Simulation summary

According to r2SCAN+rVV10, tetragonal PdPbF4 (I4/mcm, No. 140) has a calculated widest gap in the density of states around E_F of 1.373 eV and a calculated ε(lowest unoccupied) − ε(highest occupied) of 1.373 eV.

According to GGA-PBEsol, an atomically thin sheet of PtTeSe4 has a calculated widest gap in the density of states around E_F of 0.601 eV and a calculated ε(lowest unoccupied) − ε(highest occupied) of 0.601 eV.

At the TASK level, Hg substituting for Ag (6-fold site) in Ag2S (Cmcm) (1 in 16) shows a calculated widest gap in the density of states around E_F of 0.650 eV and a calculated ε(lowest unoccupied) − ε(highest occupied) of 0.000 eV. As measured, undoped Ag2S (P21/c) has a band gap of 1.0 eV (300 K).

At the HLE17 level, rhombohedral In2MgGeO6 (R3, No. 146) shows a calculated widest gap in the density of states around E_F of 2.815 eV and a calculated ε(lowest unoccupied) − ε(highest occupied) of 2.815 eV.

At the HSE06 hybrid DFT level, a neutral W vacancy (VW) (4-fold site) in monoclinic W2BiAgO8 (C2/m, No. 12) (24-atom cell) (remark: doubtful) shows a calculated widest gap in the density of states around E_F of 1.310 eV.

According to HSE06 hybrid DFT, rhombohedral ordered GeSe0.5Te0.5 (R3m, No. 160) has a calculated widest gap in the density of states around E_F of 0.780 eV and a calculated ε(lowest unoccupied) − ε(highest occupied) of 0.780 eV.

At the r2SCAN0 level, a neutral S-on-Te antisite (STe) (site 5 of 7) in monoclinic ordered WS0.25Te1.75 (Pm, No. 6) (24-atom cell) shows a calculated widest gap in the density of states around E_F of 1.846 eV and a calculated ε(lowest unoccupied) − ε(highest occupied) of 1.846 eV.

At the HSEsol level, Zn substituting for Bi in Ba2BiSbO6 (R-3) (1 in 4) shows a calculated widest gap in the density of states around E_F of 2.425 eV and a calculated ε(lowest unoccupied) − ε(highest occupied) of 0.000 eV.

According to DFT-LDA, rhombohedral ordered Ba0.5Sr0.5SeO3 (R-3, No. 148) has a calculated widest gap in the density of states around E_F of 4.262 eV and a calculated ε(lowest unoccupied) − ε(highest occupied) of 4.262 eV.

According to B3PW91, a substitutional As impurity at the Sb site (AsSb) in orthorhombic ordered InP0.75Sb0.25 (Amm2, No. 38) (1 in 4) has a calculated widest gap in the density of states around E_F of 0.958 eV and a calculated ε(lowest unoccupied) − ε(highest occupied) of 0.958 eV.

At the HSE06 hybrid DFT level, a neutral N vacancy (VN) (site 3 of 4) in rhombohedral ordered Sn1.5GeSi0.5N4 (R3m, No. 160) (56-atom cell) shows a calculated widest gap in the density of states around E_F of 0.806 eV, a calculated ε(lowest unoccupied) − ε(highest occupied) of 0.158 eV and a highest spin magnetic moment among all atomic sites of 0.124 μ_B.

At the HSE03 level, a substitutional Be impurity at the Zn site (BeZn) in chalcopyrite-type SnZnSb2 (1 in 8) shows a calculated widest gap in the density of states around E_F of 0.489 eV and a calculated ε(lowest unoccupied) − ε(highest occupied) of 0.489 eV. Experimentally, undoped SnZnSb2 (chalcopyrite, I-42d) has a band gap of 0.4 eV.

According to mBEEF, a neutral Ga-on-P antisite in Ga3AlPAs3 (Pmm2) (32-atom cell) has a calculated widest gap in the density of states around E_F of 0.719 eV and a calculated ε(lowest unoccupied) − ε(highest occupied) of 0.000 eV.

At the DFT-LDA level, a neutral Co vacancy (VCo) (8-fold site) in tetragonal Co5Ta4Sb5 (I-4, No. 82) (28-atom cell) shows a calculated widest gap in the density of states around E_F of 0.793 eV and a calculated ε(lowest unoccupied) − ε(highest occupied) of 0.000 eV.

At the HSE06 hybrid DFT level, a substitutional Mg impurity at the Al site (MgAl) in tetragonal Al2ZnSe4 (I-42m, No. 121) (1 in 10) shows a calculated widest gap in the density of states around E_F of 3.103 eV and a calculated ε(lowest unoccupied) − ε(highest occupied) of 0.000 eV. Experimentally, undoped Al2ZnSe4 (I-4) has a band gap of 3.52 eV (13 K, optical energy gap).

At the HSE06 hybrid DFT level, a substitutional Ti impurity at the Zn site (TiZn) (site 4 of 4) in 8H-ZnS (1 in 24) shows a calculated widest gap in the density of states around E_F of 1.530 eV, a calculated ε(lowest unoccupied) − ε(highest occupied) of 1.530 eV, a net magnetic moment of the simulation cell (spin only) of 2 μ_B and a highest spin magnetic moment among all atomic sites of 1.554 μ_B. Experimentally, undoped ZnS (8H, P63mc) has a band gap of 3.83 eV.

At the r2SCAN meta-GGA level, neutral O at an interstitial site (O_i) in trigonal LuLaCs2S4 (P-3m1, No. 164) (32-atom cell) shows a calculated widest gap in the density of states around E_F of 2.592 eV and a calculated ε(lowest unoccupied) − ε(highest occupied) of 2.592 eV.

According to r2SCANh, tetragonal ordered Mg0.5Zn0.5S (P-4m2, No. 115) has a calculated widest gap in the density of states around E_F of 3.875 eV and a calculated ε(lowest unoccupied) − ε(highest occupied) of 3.875 eV.

At the DFT-LDA level, Zn substituting for Sb (next to 3 Se and 3 Te) in Sb2Se2Te (R3m) (1 in 14) shows a calculated widest gap in the density of states around E_F of 0.201 eV and a calculated ε(lowest unoccupied) − ε(highest occupied) of 0.000 eV.

At the HSE06 hybrid DFT level, a neutral Zn vacancy (VZn) in orthorhombic SnZnKCs (Ama2, No. 40) (32-atom cell) shows a calculated widest gap in the density of states around E_F of 0.402 eV and a calculated ε(lowest unoccupied) − ε(highest occupied) of 0.402 eV.

At the HSE06 hybrid DFT level, La substituting for Sr in Sr2CoB2O6 (C2/m) (1 in 6) (remark: not the ground state; doubtful) shows a calculated widest gap in the density of states around E_F of 1.822 eV. Experiment gives undoped Sr2CoB2O6 (C2/m) a band gap of 3.5 eV (powder, UV-vis diffuse reflectance).

According to r2SCAN+D3(BJ)-ATM, monoclinic AlBrI2 (Cm, No. 8) has a calculated widest gap in the density of states around E_F of 2.877 eV and a calculated ε(lowest unoccupied) − ε(highest occupied) of 2.877 eV.

At the HSE06 hybrid DFT level, a substitutional P impurity at the N site (PN) (site 5 of 8) in triclinic ZnN6 (P1, No. 1) (1 in 24) shows a calculated widest gap in the density of states around E_F of 3.415 eV and a calculated ε(lowest unoccupied) − ε(highest occupied) of 3.415 eV.

At the r2SCANh level, a substitutional Mn impurity at the Zn site (MnZn) in monoclinic ordered Cd0.75Zn0.25S0.75Te0.25 (Cm, No. 8) (1 in 4) shows a calculated widest gap in the density of states around E_F of 1.297 eV, a calculated ε(lowest unoccupied) − ε(highest occupied) of 1.297 eV, a net magnetic moment of the simulation cell (spin only) of 5 μ_B and a highest spin magnetic moment among all atomic sites of 4.473 μ_B.

At the WC level, a neutral Cd vacancy (VCd) (site 2 of 3) in triclinic Hg3Cd3Se2Te4 (P1, No. 1) (24-atom cell) shows a calculated widest gap in the density of states around E_F of 0.432 eV and a calculated ε(lowest unoccupied) − ε(highest occupied) of 0.000 eV.

At the DD-r2SCANH level, Si substituting for Se in tetradymite-type Bi2Te2Se (R-3m) (1 in 7) shows a calculated widest gap in the density of states around E_F of 0.624 eV. In the lab, undoped Bi2Te2Se (tetradymite, rhombohedral, R-3m) shows a band gap of 0.26 eV (powder, 300 K, diffuse reflectance FT-IR).

According to HSE06 hybrid DFT, a substitutional Pb impurity at the Ca site (PbCa) in triclinic CaC2N2S2 (P-1, No. 2) (1 in 6) has a calculated widest gap in the density of states around E_F of 4.112 eV and a calculated ε(lowest unoccupied) − ε(highest occupied) of 4.112 eV.

At the DFT-LDA level, trigonal ordered Mg0.25Hg0.5Zn0.25S (P3m1, No. 156) shows a calculated widest gap in the density of states around E_F of 0.396 eV and a calculated ε(lowest unoccupied) − ε(highest occupied) of 0.396 eV.

According to evGW0@r2SCAN, a neutral S vacancy (VS) in tetragonal Ga2S2Se (I4_1md, No. 109) (40-atom cell) has a calculated widest gap in the density of states around E_F of 3.511 eV and a calculated ε(lowest unoccupied) − ε(highest occupied) of 3.511 eV.

At the r2SCAN meta-GGA level, a substitutional H impurity at the O site (HO) (4-fold site) in trigonal CrRbS2O8 (P-3, No. 147) (1 in 24) shows a calculated widest gap in the density of states around E_F of 2.319 eV and a calculated ε(lowest unoccupied) − ε(highest occupied) of 0.000 eV.

At the HSE12 level, a substitutional In impurity at the Bi site (InBi) in monoclinic Bi2Se3O10 (C2/c, No. 15) (1 in 4) shows a calculated widest gap in the density of states around E_F of 5.020 eV and a calculated ε(lowest unoccupied) − ε(highest occupied) of 5.020 eV.

At the HSE06 hybrid DFT level, Rh substituting for Si in ZrSiO4 (I41/amd) (25% Rh) shows a calculated widest gap in the density of states around E_F of 2.291 eV, a calculated ε(lowest unoccupied) − ε(highest occupied) of 2.291 eV, a net magnetic moment of the simulation cell (spin only) of 1 μ_B and a highest spin magnetic moment among all atomic sites of 0.526 μ_B. Experimentally, undoped ZrSiO4 (I41/amd) has a band gap of 7.1 eV (estimate from synchrotron-excited luminescence spectra).